With DFT (r2SCAN), we obtain for CsCr5Se8 (cesium chromium selenide) (No. 12) (pressure: 2 GPa) a lattice constant a of 18.81 Å, a lattice constant b of 3.660 Å, a lattice constant c of 9.076 Å, a density of 5.621 g/cm³, a mean distance to the nearest neighbour of 2.568 Å and a shortest distance from Cr to its first shell of neighbours of 2.467 Å.
With hybrid DFT (HSE06), we obtain for RbCuC2 (rubidium copper carbide) (No. 131) a lattice constant a of 4.943 Å, a density of 2.765 g/cm³ and a mean distance to the nearest neighbour of 1.913 Å. In the lab, it shows a = 4.918 Å (X-ray powder diffraction).